Computed values

GGA-PBEsol gives the Ni-Rh-Al compound NiRhAl₂ [#123] a formation energy of -0.9 eV per atom. PET-OMAD-S (machine-learned potential) predicts that ordered In₀.₇₅Al₀.₂₅P [#115] has a formation energy of -0.3 eV per atom. DFT-LDA predicts that Hf2Cd [I4/mmm] has a formation energy of -0.1 eV per atom. GGA-PBEsol predicts that CaSi2 [I41/amd] has a formation energy of -0.4 eV per atom. Experimentally, CaSi2 (C12, R-3m) has a formation enthalpy of -151 kJ/mol (298 K). GGA-PBEsol gives Ba₂CuO₂Cl [#166] a formation energy of -2.2 eV per atom. GGA-PBE predicts that ordered Hf₀.₂₅Zr₀.₂₅Ti₀.₅N [#99] (remark: doubtful: it includes the strain energy of another functional's geometry) has a formation energy of -1.7 eV per atom. GGA-PBE gives rocksalt LaTe a formation energy of -1.6 eV per atom. Measurements on it find a formation enthalpy of -279.2 kJ/mol (298 K, Knudsen effusion mass spectrometry). SevenNet-0 (machine-learned potential) gives HfTaVC₂ (hafnium tantalum vanadium carbide) [#160] a formation energy of -0.6 eV per atom. PET-MAD-S 1.6 (machine-learned potential) predicts that the Ti-Ru-Ag-Al compound TiRuAgAl [#119] has a formation energy of -0.3 eV per atom. GGA-PBEsol predicts that Ag2InSn [P4/mmm] has a formation energy of 0.0 eV per atom. PET-OMAD-S (machine-learned potential) gives the Nb-Ga compound NbGa₃ [#139] a formation energy of -0.4 eV per atom. GGA-PBEsol gives B2 RhAl [Pm-3m] a formation energy of -1.1 eV per atom. In experiments on RhAl (Pm-3m), the formation enthalpy is -212.7 kJ/mol (powder, direct synthesis calorimetry). GGA-PBE predicts that β-CuI [#186] has a formation energy of -0.2 eV per atom. In experiments on CuI (marshite, F-43m), the formation enthalpy is -67.8 kJ/mol (298 K). r2SCAN meta-GGA gives SnZn₂O₃ (tin zinc oxide) [#139] a formation energy of -1.1 eV per atom. WC predicts that L12 ScAl₃ (remark: doubtful: it includes the strain energy of another functional's geometry) has a formation energy of -0.5 eV per atom. Experiment gives it a formation enthalpy of -174 kJ/mol (L12 ordered cubic, 300 K). GGA-PBEsol predicts that ordered Hf₀.₅Zr₀.₅N [#187] has a formation energy of -1.9 eV per atom. SCAN gives ordered Sr₀.₅Ca₀.₅WO₄ [#82] (remark: doubtful: it includes the strain energy of another functional's geometry) a formation energy of -2.9 eV per atom. GGA-PBEsol gives hexagonal HfB₂ a formation energy of -1.1 eV per atom. Experimentally, HfB2 (P6/mmm) has a formation enthalpy of -80 kcal/mol, or -1.16 eV/atom (298 K). r2SCAN meta-GGA predicts that ZrTaNb2N4 [P-6m2] has a formation energy of -1.4 eV per atom. PET-OMAD-S (machine-learned potential) gives Zr4CN3 [P4/mmm] a formation energy of -1.7 eV per atom. LAK gives cubic Laves phase CaAl₂ a formation energy of -0.3 eV per atom. Experiment gives it a formation enthalpy of -100 kJ/mol. r2SCAN meta-GGA gives the Ta-W-Mo compound TaWMo₂ [#10] a formation energy of -0.1 eV per atom. GGA-PBEsol gives ordered Cd₀.₂₅Zn₀.₇₅Se [#8] a formation energy of -0.6 eV per atom. revPBE gives LuCuS₂ (lutetium copper sulfide) [#156] a formation energy of -1.3 eV per atom. GGA-PBE predicts that ordered CsI₀.₂₅Cl₀.₇₅ [#229] has a formation energy of -2.2 eV per atom. r2SCAN+SOC gives TiTaNb2N4 [P4mm] (remark: doubtful: it includes the strain energy of another functional's geometry) a formation energy of -1.3 eV per atom. DFT-LDA gives Y₄PS₃ [#221] a formation energy of -2.2 eV per atom. BLYP gives the Ti-Ru-Al compound TiRu₂Al [#123] (remark: doubtful: it includes the strain energy of another functional's geometry) a formation energy of -0.7 eV per atom. vdW-DF-C09 predicts that NiOs3Al4 [Im-3m] has a formation energy of -0.4 eV per atom. GGA-PBEsol gives AgBiS₂ (silver bismuth sulfide) [#166] a formation energy of -0.3 eV per atom. Experiment gives AgBiS2 (phase not stated) a formation enthalpy of -118.6 kJ/mol, or -0.3073 eV/atom (298 K, EMF). PW91 predicts that TaTiSi [P3m1] has a formation energy of -0.1 eV per atom. GGA-PBEsol predicts that TiW₃Al₂C₂ (titanium tungsten aluminum carbide) [#156] has a formation energy of -0.3 eV per atom.